First-principles data

GGA-PBE run on monoclinic PtCoB2 [P21/m] finished: volume = 9.5 Å^3/atom
GGA-PBEsol run on rhombohedral ordered Cd0.5Hg0.5S [R3m] finished: volume = 25.1 Å^3/atom
DFT-LDA run on ZrTiSe4 [P2/m] finished: volume = 21.9 Å^3/atom; vs observed: volume = 23.13 Å³/atom (diffraction)
GGA-PBEsol run on monoclinic ordered Mg0.25Zn0.75O [Cc], -3% biaxial strain in the (001) plane finished: volume = 11.5 Å^3/atom
PET-MAD-S 1.6 (machine-learned potential) run on trigonal ZrHfMo4N6 [P-3m1], -3% uniaxial strain along [0001] finished: volume = 10.6 Å^3/atom
GGA-PBEsol run on tetragonal Sr2HfSnSe6 [P4/mmm], at 2.5 GPa finished: volume = 26.9 Å^3/atom
DFT-LDA run on orthorhombic MgZnCu [Imma] finished: volume = 14.2 Å^3/atom
GGA-PBE run on tetragonal ordered Hf0.25Zr0.75O2 [P-4m2], +1.5% biaxial strain in the (001) plane finished: volume = 11.8 Å^3/atom
PET-MAD-S 1.6 (machine-learned potential) run on monoclinic Hf2WTiO8 [C2/m], +1.6% biaxial strain in the (010) plane finished: volume = 12.0 Å^3/atom
GGA-PBEsol run on rhombohedral Ti3Nb2N5 [R-3m], -1.6% biaxial strain in the (10-10) plane finished: volume = 9.6 Å^3/atom
r2SCAN+rVV10 run on trigonal ordered In0.25Ga0.75Se [P3m1] finished: volume = 25.7 Å^3/atom
SevenNet-l3i5 (machine-learned potential) run on trigonal Cd5BeSe6 [P-3m1] finished: volume = 22.2 Å^3/atom